Computed values

LaRu2Si2N (space group I4/mmm) / HISS+SOC / calculated band gap 0.0 eV
TaNi2Cu (space group I4/mmm) / r²SCAN / calculated band gap 0.0 eV
HfTi2Cu3 (space group P-3m1), on the lattice of HfTi2Zn3 / HSE06 / calculated band gap 0.0 eV
MoVTe4 (space group P-6m2), under uniaxial strain of -4.5% in the [1-100] direction / B3LYP (remark: doubtful) / calculated band gap 1.1 eV
Ti3MnFe2 (space group P4/mmm), pressurized to 8 GPa / HSEsol / calculated band gap 0.0 eV
BeCdSe2 (space group Pmc2_1) / HSE06 / calculated band gap 2.5 eV
In2Te (space group Cmcm) / HSE06 / calculated band gap 0.0 eV
BaAl2O4 (space group Ama2) / AM05 / calculated band gap 4.1 eV; vs measured: BaAl2O4 (P63): band gap = 5.8 eV (approximate)
KNaCu2Se2 (space group P-3m1) / PBEsol (remark: doubtful: the gap is so narrow that the bands may be crossed or inverted) / calculated band gap 0.1 eV
MgIr2Sn2 (space group P-3m1), +1.5% biaxial (11-20) strain at constant perpendicular cell length / PBEsol / calculated band gap 0.0 eV
ZnSiN2 (space group R-3m), +1.5% uniaxial strain along [0001] / GLLB-SC / calculated band gap 3.9 eV
Ni3Ag (space group C2/m) / HSEsol / calculated band gap 0.0 eV
PtAlGe (space group F-43m), on the lattice of PtAlSn / HSE06 / calculated band gap 0.0 eV
Cs2CaI3Cl (space group Immm) / HSE06 / calculated band gap 5.1 eV
Ga2AsBi (space group I-42d) / r2SCAN+SOC (remark: doubtful: so small a gap may close between the k-points) / calculated band gap 0.0 eV
V2Al3 (space group C2/m), under uniaxial strain of +1% in the [001] direction / MN15-L / calculated band gap 0.0 eV
ScSnSbTe4 (space group R3m) / optB88-vdW / calculated band gap 0.5 eV
NaLuPoTe (space group R-3m), 2:2 superlattice / DD-r2SCANH / calculated band gap 2.1 eV
hexagonal diamond Si (space group P6_3/mmc), +3% biaxial (10-10) strain at constant perpendicular cell length / HSE06 / calculated band gap 0.8 eV; vs measured: unstrained Si (4-layer polytype, P63/mmc): band gap = 1.2 eV (optical transmission)
Ge2Si (space group P3m1), (0001)-plane biaxial strain: -0.75% / HSE06 / calculated band gap 1.0 eV
Ga3PSb2 (space group I-4m2) / M06-SX / calculated band gap 0.9 eV
L21 Rh2CuSn / PBEsol / calculated band gap 0.0 eV
HgWN2 (space group P63/mmc) / PBEsol / calculated band gap 0.0 eV
Rb2AgRhF6 (space group Fm-3m) / MN15-L / calculated band gap 2.4 eV
chalcopyrite GaAlN2, (100)-plane biaxial strain: +2.4% / DD-RSH-CAM / calculated band gap 4.5 eV
Ir4P4Te3S (space group R3), (0001)-plane biaxial strain: +1.5% / HSE06 / calculated band gap 1.7 eV
Mn5Al (space group P4/mmm) / LAK / calculated band gap 0.0 eV
BaSrMo2O8 (space group Pm), +1.6% biaxial strain in the (100) plane, other dimensions held / HSE06 / calculated band gap 5.6 eV; vs measured: BaSrMo2O8 (alloy, I41/a): band gap = 4.71 eV (nanostructure, UV-visible absorption)
SnGe3SeTe3 (space group Pm), -1.5% biaxial (001) strain at constant perpendicular cell length / HISS / calculated band gap 0.5 eV
Zr4Ag4AlGa3 (space group Imm2) / r2SCAN+SOC / calculated band gap 0.0 eV
MoAl5 (space group Amm2) / HSE06 / calculated band gap 0.0 eV
Mg2Cd3S5 (space group R3m), (0001)-plane biaxial strain: -0.75% / MN15 / calculated band gap 4.0 eV